Calculated properties

| compound | symmetry | system | functional | volume [Å^3/atom] | expt. |
|---|---|---|---|---|---|
| Mo1 Se2 Te2 W1 | P-6m2 | - | PBE+D3(BJ) | 22 | - |
| C2 Hf1 Si1 | P6_3mc | - | PET-OMAD-S (machine-learned potential) | 13 | - |
| RuCoAl2 | I4/mmm | +2% uniaxial strain along [100] | PW91 | 13 | - |
| Fe3 Li4 Ni1 O8 | R-3m | -3.6% isotropic strain within the (0001) plane | PET-OMat-S (machine-learned potential) | 9 | - |
| C8 Si7 Sn1 | Cm | +1% isotropic strain within the (001) plane | MACE-MPA-0+D3(BJ) (machine-learned potential) | 11 | - |
| O4 Ta1 Y1 | Cmmm | - | DFT-PBE | 14 | O4 Ta1 Y1 (P2/c): volume 12.22 Å³/atom (diffraction) |
| hcp Re | - | - | DFT-r2SCAN | 15 | volume 14.71 Å³/atom (diffraction) |
| Nb1 Ni1 Pt1 | Imm2 | - | PET-OMat-S (machine-learned potential) | 15 | - |
| P2 Pb1 Sn1 | R3m | +3% isotropic strain within the (0001) plane | r2SCAN+D3(BJ) | 32 | - |
| Co1 Fe6 Pt1 | P4/mmm | - | DFT-PBEsol | 12 | - |
| Cd4 Hg1 Te5 | Imm2 | uniaxially strained by +1% along [100] | DFT-r2SCAN | 35 | - |
| N2 Nb1 Ru1 | P4/mmm | at 9 gigapascals | DFT-PBE | 10 | - |
| As2 B1 Ga1 | P-4m2 | - | DFT-r2SCAN | 18 | - |
| Al2 Ga1 In1 O6 | R3 | - | PBE+D3 | 10 | - |
| TiTa | Cmmm | - | DFT-r2SCAN | 18 | - |
| Ge1 O4 Sn1 | P-42_1m | - | MACE-MPA-0 (machine-learned potential) | 11 | - |